Crystal  Space group  System  Method  Remark  Result  experiment
L12 PtNi3  Pm-3m  (111) surface, 8.4 Å film  r²SCAN  -  workfunction 4.83 eV  -
3C-SiC  F-43m  -  HSE06@PBE  -  theoretical VBM–CBM gap 2.26 eV  band gap = 2.3 eV
InGaAl3As5 (11-20)  R3m, No. 160  6.2 Å thick  DFT-LDA  doubtful: it includes the strain energy of another functional's geometry  surface energy γ 0.83 J m-2  -
LiSbTe2  R-3m  (11-20) surface, 8.5 Å film  HSE  -  ionization potential (IP) 4.97 eV  -